PdPtAgGa (I4/mmm)
functional: PBEsol+DMFT
largest lasting moment of a d shell in the paramagnet: 0.007 μB
largest instantaneous moment of a d shell: 0.692 μB
mass enhancement of the quasiparticles: 1.009

MgZn₂Se₂Te (Imm2)
functional: DFT (r2SCAN)
theoretical band gap: 1.76 eV

TaNbV₃ (Cm), P = 6 GPa
functional: DFT-PBEsol
volume: 14.5 Å³/atom

In3GaS3Se3 (R3), -3% biaxial strain in the (0001) plane, other dimensions held
functional: HSE12
theoretical smallest direct gap: 1.063 eV
energy relative to the unstrained cell: 27.95 meV/atom
mean in-plane stress, positive in tension: -7.034 GPa

reidite (zirconium silicate) (I4₁/a)
functional: DFT (LDA)
remark: without LO-TO splitting
top optical phonon: 891 cm-1
experimental value: highest zone-centre phonon 887 cm⁻¹ (298 K, Raman)

Sc₂GeS (R-3m)
functional: r2SCAN+SOC
theoretical band gap: 0.00 eV

Ba₃Y₂S₆ (I4/mmm)
functional: DFT (LDA)
lowest optical phonon at the zone centre (negative if imaginary): -26.00 cm⁻¹

Hf₂Nb₂Ga (I4/mmm)
functional: DFT (r2SCAN)
resistivity from phonons at 300 K (in the basal plane): 25.65 μΩ cm
resistivity from phonons at 300 K (along c): 78.47 μΩ cm
electron-phonon coupling constant λ: 0.777
electrons' mean free path at 300 K: 2.894 nm

CdScAsS (R3m)
functional: AM05
hole mass (harmonic mean over directions): 1.565 m_e

CuZnAs (P63mc)
functional: PET-MAD-S 1.6 (machine-learned potential)
remark: without LO-TO splitting
top optical phonon: 235 cm-1

YPd2Ge2 (I4/mmm)
functional: optB88-vdW
density of states within about 0.2 eV of the Fermi level: 0.527 states/eV per atom

Nb₄VGe (Amm2)
functional: DFT-PBEsol
density of states within about 0.4 eV of the Fermi level: 0.958 states/eV per atom
highest zone-centre vibration of the computed cell: 260.0 cm⁻¹

TaRu₃Al₂ (P4/mmm)
functional: r2SCAN+SOC
density of states within about 0.2 eV of the Fermi level: 0.351 states/eV per atom

YRu₂GeSi (I4mm), under biaxial strain of +1% in the (001) plane
functional: DFT (r2SCAN)
volume: 17.3 Å³/atom

Hf₂GeN (P6₃/mmc), under biaxial strain of -1.2% in the (0001) plane
functional: hybrid DFT (HSE06)
lowest optical phonon at the zone centre (negative if imaginary): 63.68 cm⁻¹

ordered Hg₀.₂Zn₀.₈Se₀.₄Te₀.₆ (R3m)
functional: Stillinger-Weber (force field)
volume: 26.9 Å³/atom

CaAgLaGa (F-43m)
functional: vdW-DF-C09
energy of formation: -0.44 eV/atom

TiMoCu (P4/nmm)
functional: EAM (force field)
shear modulus (Hill average): 67.00 GPa
Young's modulus (Hill average): 173.4 GPa
elastic constant C11: 213.3 GPa
elastic constant C12: 112.7 GPa
elastic constant C13: 107.9 GPa
elastic constant C33: 185.6 GPa

B19 MoRh (Pmma), +2.4% axial strain in the [010] direction
functional: hybrid DFT (HSE06)
theoretical band gap: 0.00 eV
experimental value: unstrained MoRh (phase not stated): band gap 0 eV (a metal, no gap)

ordered Hf₀.₇₅Zr₀.₂₅Se₁.₅Te₀.₅ (P2/m)
functional: r2SCAN+D3(BJ)
volume: 26.9 Å³/atom

ordered Ga₀.₇₅Al₀.₂₅P (R3m)
functional: PBE0
volume: 20.4 Å³/atom

In₄GaBP₆ (C222), same cell size and shape as In₄GaBAs₆
functional: GW (G₀W₀@r2SCAN)
theoretical band gap: 0.74 eV

tetragonal platinum(II) sulfide
functional: DFT-PBEsol
theoretical band gap: 0.52 eV
experimental value: optical gap 0.8 eV (tetragonal, B17, polycrystal)

K₄Pb₂BiSb₃ (Cm)
functional: DFT (r2SCAN)
density: 4.479 g/cm³
mean distance to the nearest neighbour: 3.207 Å
lattice constant a: 16.36 Å
lattice constant b: 7.686 Å
lattice constant c: 7.595 Å
β of the conventional cell: 117.2 °